Calculations on NiPdCu₄Zn₆ [I4/mmm] with LDA (VWN) yield a near-Fermi-level density of states (DOS, window half-width ≈ 0.4 eV) of 0.333 states/eV per atom.
Calculations on potassium indium double tungstate [P3̄m1] with CAM-B3LYP yield a calculated largest Eg near the Fermi energy of 9.458 eV and a calculated electronic gap between occupied and empty levels of 9.458 eV.
With PET-OMAD-S+D3(BJ) (machine-learned potential), we obtain for InAlSe₃ [R3m] an enthalpy of formation of -0.6 eV per atom.
With GGA-PBEsol, we obtain for Ca8Rh [Fm-3m] a polycrystalline P-wave velocity of 3.857 km s⁻¹, a transverse elastic wave velocity in the polycrystal of 2.049 km s⁻¹ and an elastic Debye temperature θD of 204.4 K.
With GGA-PBEsol, we obtain for Fe₅Co₄Ni [P4/m] a net magnetic moment μ of 2.1 μB per atom. In the lab, Fe5Co4Ni (alloy, Im-3m) shows a saturation moment per atom of 2.126 μB (300 K, VSM saturation at room temperature).
With r²SCAN, we obtain for a (110)-oriented surface of BaAg₂Sb₂ [P4/nmm] (slab thickness = 4.8 Å) a calculated bandgap of 0.0 eV.
Calculations on Sc₂Mn₂CoAl [C2/m] with mBEEF yield a near-Fermi-level density of states (DOS, window half-width ≈ 0.4 eV) of 0.976 states/eV per atom, a spin polarization near the Fermi level of -29.11 % and a largest local spin magnetic moment μ_spin of 2.613 μB.
With TM, we obtain for Li_{Zn} in ordered Mg₀.₅Zn₀.₅O [I4̄2d] (+0.75% equibiaxial strain parallel to (001), Li doping level 25%) a calculated largest Eg near the Fermi energy of 2.362 eV and a calculated electronic gap between occupied and empty levels of 0.000 eV. Measurements on Mg0.5Zn0.5O (alloy) find a band gap of 4.5 eV (film).
Calculations on B₂AsP [Pmc2₁] with HSE yield an average volume per atom of 13 Å^3/atom.
With HSE, we obtain for C_{P} in LaPd₄P₂ [P4₂/mnm] (site fraction 1/8) a near-Fermi-level density of states (DOS, window half-width ≈ 0.4 eV) of 0.368 states/eV per atom.
Calculations on As substituting for Se (site 2 of 3) in a sheet of PdSe6I2 (1 in 24) with HSE12s yield a calculated largest Eg near the Fermi energy of 1.530 eV, a calculated electronic gap between occupied and empty levels of 1.530 eV, a net μ_spin per cell of 1 μB and a largest local spin magnetic moment μ_spin of 0.414 μB.
With vdW-DF3-opt1, we obtain for a (100)-oriented surface of Ag₄Al₇ [C2/m] (slab thickness = 9.1 Å) a near-Fermi-level density of states (DOS, window half-width ≈ 0.2 eV) of 0.312 states/eV per atom.
Calculations on La₂MnReIn₁₀ [I4/mmm] with DFT-LDA yield a net magnetic moment μ of 0.2 μB per atom.
Calculations on a 2D form of NiTa₂S₆ [C2/m] (1-layer) with r2SCAN+D3(BJ) yield an enthalpy of formation of -1.0 eV per atom.
With HSE, we obtain for the (10-11) surface of Ag2Cr2TiSe6 [P-31m] (8.3 Å film) a conduction band minimum below the vacuum level of 5.0 eV.
With r²SCAN, we obtain for Sn substituting for Ti (14-fold site) in Ti4GeN2 [Cmcm] (1 in 24) an energy of substitution of 4.2 eV.
With PET-MAD-S 1.6 (machine-learned potential), we obtain for Ca₃MgAg₂ [P4/mmm] an average volume per atom of 27 Å^3/atom.
Calculations on ordered Al₀.₇₅In₁.₂₅O₃ [Imm2] with HSE (remark: doubtful: the cell and its end members may not have kept one structure) yield an energy of mixing ΔE_mix (reference states: Al₂O₃ and In₂O₃, both in space group P63/mmc) of 148.0 meV/atom.
Calculations on a (100)-oriented surface of CdHgOSe [Pca2₁] (slab thickness = 13.4 Å) with DFT-LDA yield a conduction band minimum below the vacuum level of 5.4 eV.
With EAM (force field), we obtain for the (010) surface of PtNiCu6 [C2/m] (7.3 Å film) a surface formation energy of 1.8 J m-2.
With HISS, we obtain for the (100) surface of ZnIn2GeN4 [I-42m] (4.8 Å film) a calculated bandgap of 0.2 eV.
With PET-MAD-S 1.6 (machine-learned potential), we obtain for a (010)-oriented surface of Ti₂N₂S [Cmc2₁] (slab thickness = 8.9 Å) a surface formation energy of 1.3 J m-2.
With GGA-PBEsol, we obtain for neutral V_{Cu} (next to 10 Cu and 2 Si) in Cu₇Si [Fm3̄m] (in the silicon-rich limit, using a cell of 32 atoms) a formation enthalpy of 1.0 eV.
Calculations on a (112̄0)-oriented surface of LaZrSbO₆ [P312] (slab thickness = 8.1 Å) with GGA-PBEsol yield a conduction band minimum below the vacuum level of 4.1 eV.